When a neutral Li vacancy defect (Vac_Li) in Ba3LiN [P6_3/mmc] (periodic cell with 30 atoms) is calculated with r²SCAN, the mean outward shift of the defect site's first shell of neighbours is 0.010 Å and the largest shift of a host atom is 0.088 Å.
We ran PBE on P substituting for Ge in antifluorite Mg2Ge [Fm-3m] (1 in 8) and found that its substitution energy is -0.4 eV.
When zincblende zinc oxide is calculated with PBE, the theoretical widest gap near the Fermi level is 0.707 eV and the theoretical gap between filled and empty levels is 0.707 eV. When it is measured, the band gap is 3.27 eV (zinc blende).
When the (010) face of Cu3In2ScO6 [C2/m] (9.8 Å thin film) is calculated with r²SCAN, the mean distance to the nearest neighbour is 1.891 Å, the distance between the film's outermost nuclei is 8.087 Å and the shortest distance between two atoms is 1.807 Å.
We ran PBE on Mn2AlB2 MAB phase [Cmmm] and found that its density of states within about 0.2 eV of the Fermi level is 0.501 states/eV per atom, its spin polarisation near the Fermi level is 31.49 % and its largest spin moment on one atom is 0.393 μB. In experiments on Mn2AlB2 (Cmmm), the ordered moment is 0.71 μB (for Mn, 1.6 K, neutron powder diffraction).
We ran HSE06@PBE on a nanosheet of MoSeTe [P-3m1] (2-layer-thick film) and found that its ionization potential is 5.5 eV.
When neutral interstitial F (F_i) in ZrHf3O8 [P-4m2] (vs. pure elements, 48 atoms/cell) is calculated with SevenNet-0 (machine-learned potential), the formation energy is -0.4 eV.
When InSc2YN4 [C2/m] is calculated with PBEsol, the bulk modulus is 190 GPa.